LiF (Fm-3m) by LAK => sound velocity, longitudinal 7.53 km/s, shear wave velocity 4.57 km/s, Debye temperature (ΘD) 751 K [expt.: longitudinal speed of sound 7.15 km/s (rock salt, polycrystal), transverse speed of sound 4.31 km/s, Debye temperature 701 K (300 K, from elastic constants, elastic origin inferred)]
LaAuSb2 (P4/nmm) by LAK => sound velocity, longitudinal 3.28 km/s, shear wave velocity 1.70 km/s, Debye temperature (ΘD) 185 K